First-principles data

| formula | case | method | mean atomic volume [Å^3/atom] | experiment |
|---|---|---|---|---|
| hcp Y | (0001)-plane biaxial strain: +1% | MEAM (force field) | 33.6 | unstrained Y (P63/mmc): volume 33.79 Å³/atom (diffraction) |